Calculated properties

When Rb2CaMgSb2 in #115 is calculated with HSE06 hybrid DFT, the computed electronic band gap is 1.77 eV. We ran GW (G₀W₀@r2SCAN) on Mg2SnBeSe4 in C2/m and found that its computed electronic band gap is 0.82 eV. When MgVF6 in #12 is calculated with HISS, the computed electronic band gap is 3.74 eV. When CdSnO3 in #167 (-2% (0001) biaxial strain) is calculated with DD-r2SCANH, the computed electronic band gap is 3.36 eV. In experiments on unstrained CdSnO3 (perovskite), the band gap is 3.0 eV. When ScP in #194 (starting from the NiAs-type structure) is calculated with HSE06 hybrid DFT, the computed electronic band gap is 0.00 eV. In experiments on ScP (Fm-3m), the band gap is 1.1 eV. When Mg2AuAlTe4 in #121 (with the lattice vectors of Mg2AgAlTe4) is calculated with DD-r2SCANH, the computed electronic band gap is 2.23 eV. When Sn6H14O5 in C2 (at 3 GPa) is calculated with r2SCAN meta-GGA, the computed electronic band gap is 1.68 eV. When GeSc2Te4 in I-4 (on the lattice of GeIn2Te4) is calculated with revTPSS, the computed electronic band gap is 0.57 eV. We ran r2SCAN meta-GGA on Ga2AlN3 in #8 (Cm ordered phase, 50% dissimilar pairs) and found that its computed electronic band gap is 3.11 eV. When Ga2AlN3 (alloy, P63mc) is measured, the band gap is 4.09 eV (film, photoluminescence peak). When CoNiCl6 in #166 is calculated with DFT-LDA, the computed electronic band gap is 0.00 eV. We ran PBEsol0 on LiZnInSe3 in #8 and found that its computed electronic band gap is 2.86 eV. When Sr2WTiO6 in #12 (uniaxial [100] strain of -1.6%) is calculated with PBEsol+DMFT, the computed electronic band gap is 0.00 eV. When CrSO4 in #15 is calculated with PBEsol+DMFT, the computed electronic band gap is 4.06 eV. We ran GAM on Pt5Cu3 in #65 and found that its computed electronic band gap is 0.00 eV. We ran HSE06 hybrid DFT on Zn2SnTe3 in #164 and found that its computed electronic band gap is 0.00 eV. We ran HSE06 hybrid DFT on Rb3TaTe4 in #217 (+3.6% equibiaxial strain in (001), other strain components zero) and found that its computed electronic band gap is 2.11 eV.